Computed values

Q: What does GW (G0W0@PBE) give for layered lithium niobite (+1% biaxial strain in the (11-20) plane)?
A: The calculated smallest direct gap is 2.340 eV.

Task: estimate the DFT (PBEsol) result for Na₂MgZnAs₂ [#115] (+2% biaxial strain in the (001) plane, other dimensions held).
Answer: calculated smallest direct gap 0.434 eV

Q: What does DFT (PBEsol) give for K₃AuH₄O₄ [#44]?
A: The calculated smallest direct gap is 0.257 eV.

Q: What does HSE06 hybrid DFT give for CdZnS₂ [#156]?
A: The calculated smallest direct gap is 2.523 eV.

Task: estimate the PBE0@PBE result for hafnium disulfide (HfS₂) [#29].
Answer: calculated smallest direct gap 3.016 eV

Task: estimate the HSE06@PBE result for SnGe₃Se₂S₂ [#6] (+3% biaxial strain in the (001) plane).
Answer: calculated smallest direct gap 1.630 eV

Q: What does HSE06 hybrid DFT give for GaAlN₂ [#26] (-1% uniaxial strain along [010])?
A: The calculated smallest direct gap is 4.429 eV.

Task: estimate the HSE06@PBE result for PbAl₂SnO₆ [#44].
Answer: calculated smallest direct gap 3.184 eV

Q: What does GW (G0W0@PBE) give for KYS2 [R-3m] (+3% biaxial strain in the (0001) plane)?
A: The calculated smallest direct gap is 4.593 eV.

Q: What does GLLB-SC give for MgCdF₄ [#65]?
A: The calculated smallest direct gap is 7.990 eV.

Q: What does PBE0@PBE give for Mo₂S₃Se [#156]?
A: The calculated smallest direct gap is 2.632 eV.

Q: What does r2SCAN meta-GGA give for a 2D sheet of phosphorus (P)?
A: The calculated smallest direct gap is 2.366 eV.

Q: What does HSE06@PBE give for silica (SiO₂) [#1] (+0.5% biaxial strain in the (001) plane)?
A: The calculated smallest direct gap is 7.476 eV.
Experimentally, unstrained SiO2 (P42/mnm) has an optical gap of 8.75 eV (single crystal, 290 K, optical absorption threshold).

Q: What does HSE06@PBE give for B1 aluminum nitride (-2% biaxial strain in the (001) plane)?
A: The calculated smallest direct gap is 6.978 eV.
When AlN (F-43m) is measured, the smallest direct gap is 5.93 eV (film, spectroscopic ellipsometry).

Q: What does HSE06@PBE give for SnGeS₄ [#10] (+2.25% shear strain between [010] and [001])?
A: The calculated smallest direct gap is 1.765 eV.

Task: estimate the GW (G0W0@PBE) result for SnSi3C4 [P-43m] (-3.6% uniaxial strain along [111]).
Answer: calculated smallest direct gap 2.298 eV

Task: estimate the r2SCAN meta-GGA result for YAlTaNbO8 [P2] (+2% uniaxial strain along [010], other dimensions held).
Answer: calculated smallest direct gap 3.899 eV

Task: estimate the HSE06@PBE result for Cs₂AgYCl₆ [#225] (+1% biaxial strain in the (001) plane).
Answer: calculated smallest direct gap 5.897 eV

Task: estimate the HSEsol result for ScAlO3 [R-3c] (at 2.5 GPa).
Answer: calculated smallest direct gap 5.781 eV

Task: estimate the HSE06 hybrid DFT result for GeSi₃ [#156].
Answer: calculated smallest direct gap 1.317 eV

Q: What does PW91 give for SnBi₂Sb₂Te₇ [#164] (remark: doubtful: the gap is so narrow that the bands may be crossed or inverted)?
A: The calculated smallest direct gap is 0.126 eV.

Task: estimate the r2SCAN meta-GGA result for Pb₂HfTiO₆ [#25].
Answer: calculated smallest direct gap 2.713 eV

Task: estimate the HSE06 hybrid DFT result for Ca₃GeS [#221].
Answer: calculated smallest direct gap 0.427 eV

Q: What does HSE06@PBE give for lanthanum lutetium oxide (LaLuO₃) [#156] (-0.75% biaxial strain in the (0001) plane)?
A: The calculated smallest direct gap is 6.481 eV.
In the lab, LaLuO3 (Pnma) shows an optical gap of 5.6 eV (at an unstated temperature, on a single crystal).

Task: estimate the PBE+D3(BJ) result for Bi₃SbSe₃Te₃ [#6].
Answer: calculated smallest direct gap 0.338 eV

Q: What does HSE06@PBE give for BaCaGa4O8 [Imm2] (-1% biaxial strain in the (001) plane)?
A: The calculated smallest direct gap is 4.905 eV.

Q: What does DFT (PBE) give for Ba₂OI₂ [#65]?
A: The calculated smallest direct gap is 2.666 eV.

Q: What does HSE06 hybrid DFT give for Sc₈AlInN₁₀ [#166] (at 9 GPa)?
A: The calculated smallest direct gap is 2.295 eV.

Task: estimate the r2SCAN+D3(BJ)-ATM result for GeSi5N8 [I-4].
Answer: calculated smallest direct gap 4.469 eV

Q: What does DFT (PBEsol) give for YScInN₃ [#156] (+1.6% biaxial strain in the (10-10) plane)?
A: The calculated smallest direct gap is 1.872 eV.

Q: What does LDA (VWN) give for TaNbO₅ [#6] (-2.25% uniaxial strain along [100])?
A: The calculated smallest direct gap is 2.335 eV.

Task: estimate the HSE06@PBE result for niobium(V) oxide (Nb₂O₅) [#10] (-2% uniaxial strain along [010]).
Answer: calculated smallest direct gap 4.557 eV
When unstrained Nb2O5 (orthorhombic, Pbam) is measured, the band gap is 3.5 eV.